According to r2SCAN+D3, tetragonal BiOBr has a volume of 21.0 Å³ per atom. Experimentally, it has a volume of 20.64 Å³/atom (diffraction).
According to r2SCAN+D4, In<sub>3</sub>Gd (space group Pm-3m, #221) has a volume of 24.5 Å³ per atom.